Simulation summary

| Compound | Space group | System | Theory | Remark | Result | experimental value |
|---|---|---|---|---|---|---|
| IrTaSi | #216 | -3% strain applied along the [111] axis | PET-MAD-S 1.6 (machine-learned potential) | without LO-TO splitting | ω_max(Γ) 325 cm^-1 | - |
| CsSbBr6 | #148 | - | GGA-PBEsol | - | E_f -0.94 eV per atom | - |
| TiAlC | P4/nmm | - | HSE06 hybrid DFT | - | calculated E_gap 0.00 eV | - |
| AlAgSe2 | #84 | - | HSE06 hybrid DFT | - | lattice parameter along the a axis 6.524 Å; lattice parameter c 6.159 Å; density ρ 3.709 g/cm3; mean nearest-neighbor separation 2.436 Å | AlAgSe2 (chalcopyrite, I-42d): density 5.07 g/cm³ (X-ray) |
| VYSe4 | #88 | - | r2SCAN meta-GGA | - | V/N 25.2 A^3/atom | - |
| cubic BAs | #216 | +2% [001] uniaxial strain, lateral dimensions fixed | HSE06 hybrid DFT | - | calculated direct gap Eg,dir 3.990 eV | unstrained BAs (zinc blende, F-43m): smallest direct gap 4.12 eV (300 K, spectroscopic ellipsometry) |
| Rh3PtGa2 | P-3m1 | - | GGA-PBEsol | - | E_f -0.46 eV per atom | - |
| MgHfSe3 | R-3 | - | PBEsol+SOC | - | harmonic average of the effective mass of holes over crystal directions 0.330 m0 | - |
| Ga2CuLiSe2S2 | #5 | +1.2% equibiaxial strain in (010) | GGA-PBEsol | - | V/N 20.6 A^3/atom | - |
| SrLa2PbO6 | R-3 | - | SevenNet-l3i5 (machine-learned potential) | - | E_f -2.53 eV per atom | - |
| ZnHg3Te4 | #121 | - | DFT-LDA | - | C44 24.19 GPa; Poisson's ratio (Voigt–Reuss–Hill average) 0.343; longitudinal sound velocity vl (polycrystalline) 3.058 km s⁻¹; transverse acoustic velocity vT in polycrystalline form 1.496 km s⁻¹; Debye temperature (elastic) 157.4 K | - |
| NiPtAl2 | P4/mmm | +1.6% uniaxial strain along [001] | GAM | - | softest optical mode frequency at q = 0 (negative if unstable) 131.4 cm^-1 | - |
| Mg5Se3Te2 | #44 | - | PBEsol+D3(BJ) | - | calculated direct gap Eg,dir 1.776 eV | - |
| SrBaCs2Cl6 | #83 | - | DFT-LDA | doubtful: it includes the strain energy of another functional's geometry | E_f -2.45 eV per atom | - |
| Y2CaTe3 | #164 | - | SevenNet-l3i5 (machine-learned potential) | - | V/N 30.6 A^3/atom | - |
| Al2CuNi | #123 | - | GGA-PBEsol | - | bulk modulus K 154 GPa | - |